Computed values

| Formula | Symmetry | Case | measured | Theory | Result |
|---|---|---|---|---|---|
| magnesium niobium oxide Mg3Nb2O8 | C2/m | - | - | r²SCAN | EFG tensor eigenvalue Vzz for Nb 6.91 ×10²¹ V/m²; ηQ(Nb) 0.99; magnitude of the Nb quadrupole coupling constant 53.5 MHz; highest pure quadrupole resonance frequency of niobium 8.17 MHz |
| AcAsO2Ti | Cmcm | - | - | r²SCAN | magnitude of the O quadrupole coupling constant 0.627 MHz; highest pure quadrupole resonance frequency of oxygen 0.181 MHz |
| SeTeY2 | R3m | - | - | r2SCAN+rVV10 | spectral position of the reflectivity minimum 470 nm; reflectance at the dip minimum 20 % |
| EuIrIn4 | Pmma | - | EuIrIn4 (Cmcm): volume 23.69 Å³/atom (293 K, diffraction) | r²SCAN | mean atomic volume 24 Å^3/atom |
| Sr2CaLaIr intermetallic | P4/mmm | 193Ir Mössbauer spectrum | - | r²SCAN | iridium isomer shift referenced to metallic iridium 3.39 mm/s |
| Sr2SbO2Se2 | C2/m | - | - | r²SCAN | ε2 at 3 eV excluding the intraband (Drude) term 2.5; ε2 at 5 eV excluding the intraband (Drude) term 7.2 |
| C10H18O4 | P-1 | - | - | HSE | calculated Eg^dir 6.74 eV; calculated E_gap with SO coupling 6.68 eV |
| YRh3Ga2 intermetallic | P6/mmm | - | - | r²SCAN | Y 4d PDOS per atom integrated over occupied states 1.8; centre of gravity of the occupied Y 4d states with respect to the Fermi energy -2.37 eV; Rh 4d PDOS per atom integrated over occupied states 8.4; centre of gravity of the occupied Rh 4d states with respect to the Fermi energy -2.38 eV; Ga 4s PDOS per atom integrated over occupied states 1.1; centre of gravity of the occupied Ga 4s states with respect to the Fermi energy -7.10 eV |
| Ca2Pd3SnGe4 | P-4m2 | - | - | r²SCAN | calculated electronic band gap 0.0 eV |
| Tl2Sr3Cl8 | C2/m | - | - | r2SCAN+rVV10 | ΔEf -2.3 eV per atom |
| La2RhSn8 intermetallic | P4/mmm | - | - | r²SCAN | mean Bader effective charge QB of La 1.35 e; mean Bader effective charge QB of Rh -0.83 e; mean Bader effective charge QB of Sn -0.23 e |
| K3PO4·7H2O | P21 | - | - | r2SCAN shifted to the HSE06 gap | RI (long-wavelength limit) 1.48; high-frequency dielectric constant 2.18; refractive index at 589 nm 1.48; birefringence Δn at long wavelengths 0.008; 589 nm birefringence 0.008; νd 81 |
| sodium vanadium chloride NaV2Cl6 | C2/m | - | - | r2SCAN+U | V 3d PDOS per atom integrated over occupied states 3.5; centre of gravity of the occupied V 3d states with respect to the Fermi energy -1.94 eV; Cl 3p PDOS per atom integrated over occupied states 5.5; centre of gravity of the occupied Cl 3p states with respect to the Fermi energy -3.67 eV |
| Ta2Be intermetallic | I4/mcm | - | - | r²SCAN | mean Bader effective charge QB of Ta 0.20 e; mean Bader effective charge QB of Be -0.40 e |
| CrMn2Rh | P4/mmm | - | - | r²SCAN | volume-normalized absorption cross section of a small nanosphere in water (400–700 nm) 12 μm²/μm³; volume-normalized absorption cross section of a small nanosphere in water (700–1350 nm) 4.9 μm²/μm³ |
| Pd2Bi intermetallic | I4/mmm | - | - | r²SCAN | electronic DOS at the Fermi energy 0.39 per eV per atom |